Calculated properties

CsRbPdC2 in P3m1 by PBEsol → volume 27.2 Å³ per atom
orthorhombic SnPb3O8 in Immm, #71 by PBEsol → highest zone-centre vibration of the computed cell 647.1 cm⁻¹
Pd (palladium), (001) in-plane biaxial strain of +1.5% by EAM (force field) → volume 14.8 Å³ per atom [experimental value: unstrained Pd (Fm-3m): volume 14.71 Å³/atom (diffraction)]
cubic Li (lithium) in Im-3m, #229 by PBEsol → lattice constant a 3.426 Å, density 0.573 g/cm³, mean distance to the nearest neighbour 2.967 Å, shortest distance from Li to its first shell of neighbours 2.967 Å, longest distance from Li to its first shell of neighbours 2.967 Å [experimental value: a = 3.511 Å (bcc, 293 K, isotope Li-6), density 0.534 g/cm³ (at STP)]
Au (gold) by r2SCAN+rVV10 → density of states within about 0.4 eV of the Fermi level 0.288 states/eV per atom
trigonal WMoCAl in P3m1, #156 by MACE-MPA-0 (machine-learned potential) → energy of formation -0.06 eV per atom
cubic barium fluoride in Fm-3m, #225, at a pressure of 12 GPa by LDA → volume 16.4 Å³ per atom [experimental value: BaF2 (Fm-3m) at ambient pressure: volume 19.86 Å³/atom (diffraction)]
rhombohedral VNbCS in R3m, #160 by PW91 (remark: doubtful: it includes the strain energy of another functional's geometry) → energy of formation -0.79 eV per atom